Q: What does DFT (PBEsol) give for B2 MgAg (Pm-3m) (at 15 GPa)?
A: The electronic DOS in a window of about ±0.2 eV centered on the Fermi energy is 0.258 states/eV per atom, the Fermi-surface average of vF is 13.18 10⁵ m/s, the direction-averaged Drude plasma frequency is 8.938 eV and the directionally averaged resistivity–mean free path product is 8.490 10⁻¹⁶ Ω m².

Task: estimate the DFT-LDA result for BeSO4 (I-4) (-2% biaxial strain in the (001) plane).
Answer: volume per atom 10.9 Å3/atom
Experimentally, unstrained BeSO4 (I-4) has a volume of 11.59 Å³/atom (diffraction).

Q: What does DFT (PBEsol) give for rock-salt ScN (Fm-3m)?
A: The volume per atom is 11.1 Å3/atom.
When it is measured, the volume is 11.46 Å³/atom (diffraction).

Q: What does DFT (PBEsol) give for hawleyite (cadmium monosulfide) (at 1 GPa)?
A: The lattice constant a is 5.787 Å, the calculated density is 4.950 g/cm³, the nearest-neighbor distance averaged over all atoms is 2.506 Å, the shortest S–neighbor distance in the first coordination shell is 2.506 Å, the maximum first-shell bond length around sulfur is 2.506 Å and the (V − V0)/V0 is -1.518 %.
When CdS (cubic, F-43m) at ambient pressure is measured, the density is 4.82 g/cm³. When CdS (zincblende, F-43m) at ambient pressure is measured, a = 5.835 Å.